First-principles data

Compound & Space group & Case & Functional & Remark & Result & experiment \\
\hline
BiInS2 & R3m & - & DFT-PBEsol & - & effective mass of electrons 0.22 m0 & - \\
Sc2Te & P63mc & - & MACE-MPA-0 (machine-learned potential) & - & wavenumber of the lowest-lying optical phonon at the Brillouin zone centre (negative if imaginary) 48.35 cm-1 & - \\
PdZn2 & P-3m1 & - & SevenNet-0 (machine-learned potential) & without LO-TO splitting & highest optical phonon frequency at Γ 206 cm-1 & - \\
GaPtYCa & No. 38 & - & WC & - & volume per atom 23.0 Å³ per atom & - \\
ZnTlAlSeTe3 & P1 & - & DFT (r2SCAN) & - & effective mass of electrons 0.34 m0 & - \\
CdZn₂PbSe₂Te₂ & No. 8 & - & DFT-PBEsol & - & volume per atom 27.1 Å³ per atom & - \\
In2Ga2Te5S & Cm & - & MACE-MPA-0+D3(BJ) (machine-learned potential) & - & Hill-averaged shear modulus GH 8.46 GPa; aggregate Young's modulus Y (VRH) 23.33 GPa; highest phonon frequency at q = 0 for the cell used in the calculation 241.3 cm-1; energy relative to the composition-weighted average of InGaS₃ and InGaTe₃ in their Cmc21 forms 38.62 meV per atom; Hill-averaged Poisson ratio 0.380 & - \\
InZnY₂ & No. 225 & - & r2SCAN+SOC & - & DOS within ~0.2 eV of EF 0.640 states/eV per atom; Fermi velocity averaged over the Fermi surface 3.767 10⁵ m/s & - \\
fcc iridium & - & -0.75% uniaxial strain along [111] & hybrid DFT (HSE06) & - & DOS within ~0.2 eV of EF 0.712 states/eV per atom; Fermi velocity averaged over the Fermi surface 9.627 10⁵ m/s & - \\
rock-salt zinc sulfide & No. 225 & - & PET-MAD-S 1.6 (machine-learned potential) & - & volume per atom 16.2 Å³ per atom & ZnS (10-layer polytype, P63mc): volume = 19.76 Å³/atom (diffraction) \\
Cu₂Ta & No. 191 & - & DFT-PBEsol & - & DOS within ~0.2 eV of EF 0.338 states/eV per atom; Fermi velocity averaged over the Fermi surface 5.274 10⁵ m/s; Hill-averaged shear modulus GH 89.58 GPa; aggregate Young's modulus Y (VRH) 233.1 GPa; elastic modulus C11 348.8 GPa; elastic modulus C12 122.9 GPa & - \\
CuPt₂Ti & No. 139 & - & DFT (r2SCAN) & without LO-TO splitting & highest optical phonon frequency at Γ 238 cm-1 & - \\
Hf₃ON & No. 160 & on the lattice of Hf3CN & hybrid DFT (HSE06) & - & calculated energy gap 0.00 eV & - \\
TiMo₂Te₆ & No. 148 & on the lattice of Hf2TiTe6 & r2SCAN+rVV10 & - & net magnetization 0.47 μ_B/atom & - \\
Bi₂S₂Se & No. 160 & - & HSE06+D3(BJ) & - & volume per atom 25.5 Å³ per atom & - \\
PtRhLu & No. 74 & - & DFT-PBEsol & - & ΔHf -0.90 eV atom⁻¹ & - \\
GaInAg₂SeTe₃ & No. 1 & at 6 GPa & hybrid DFT (HSE06) & doubtful: this method may have relaxed the cell to another structure than the given one & volume per atom 27.6 Å³ per atom & - \\
AuCuLu₁₀ & No. 139 & +2.4% uniaxial strain along [001] & r2SCAN+SOC & - & volume per atom 26.6 Å³ per atom & - \\
LuCoSi & P4/nmm & - & hybrid DFT (HSE06) & - & wavenumber of the lowest-lying optical phonon at the Brillouin zone centre (negative if imaginary) 104.5 cm-1 & - \\
InZnNO & No. 26 & - & hybrid DFT (HSE06) & - & volume per atom 13.7 Å³ per atom & - \\
MgRb₂Cl₂Br₂ & No. 139 & - & DFT (LDA) & - & effective mass of electrons 0.36 m0 & - \\
Mo₂SSeTe₂ & No. 6 & - & r2SCAN+rVV10 & - & DOS within ~0.2 eV of EF 0.219 states/eV per atom & - \\
NiPSe₃ (nickel phosphorus triselenide) & No. 12 & +1.2% biaxial strain in the (001) plane & HSE12s & not the ground state & largest local spin magnetic moment μ_spin 1.639 μB & - \\
HgMg₃Se₄ & No. 215 & - & PBEsol+D3(BJ) & - & bulk modulus K 51 GPa & - \\